## PbSnTe2 (R3m), -1.2% uniaxial strain along [1-100]
HISS results
computed minimum direct energy gap: 1.452 eV
energy relative to the unstrained structure: 0.615 meV atom⁻¹
uniaxial normal stress (compression negative): -0.472 GPa

## TaAu₅ intermetallic (P6̄2m)
PET-MAD-S 1.6 (machine-learned potential) results
bulk modulus B: 156 GPa

## Hf₄N₂AsSb (P6̄m2)
LAK results
density of states within about 0.2 eV of the Fermi energy: 0.297 states/eV per atom

## rhombohedral potassium niobate, ε_biax = +2% in the (112̄0) plane, all other strains zero
r2SCAN results
remark: without LO-TO splitting
top zone-centre optical mode: 615 cm⁻¹
lab value: unstrained KNbO3 (R3m): highest zone-centre phonon 600 cm⁻¹ (A1(TO) frequency)

## Ta₂VCN₂ (Ama2)
r2SCAN results
average volume per atom: 10.9 Å³/atom

## barium magnesium cadmium antimonide BaMgCdSb₂ (F222)
HSE06 results
computed energy band gap: 0.43 eV

## Rb₂Sb₂STe₃ (P1)
r2SCAN results
remark: doubtful
hole conductivity effective mass (directional harmonic mean): 1.842 m_e

## cobalt platinum boride CoPtB₂ (Amm2)
r2SCAN results
remark: without LO-TO splitting
top zone-centre optical mode: 666 cm⁻¹